Computed values

r²SCAN+U predicts that CoTa2O6 (cobalt(II) tantalate) (Fddd) has a calculated band gap of 2.76 eV. Measurements on CoTa2O6 (trirutile, P42/mnm) find a band gap of 3.22 eV (powder, UV-Vis diffuse reflectance).
HSE06 gives ScI3 (scandium(III) iodide) (R-3) a calculated band gap of 3.04 eV.
PBE gives Dy2O2Te (I4/mmm) (remark: 4f levels left out) a calculated band gap of 1.09 eV.
PBE gives Th3Rh3Bi4 (I-43d) a calculated band gap of 0.00 eV.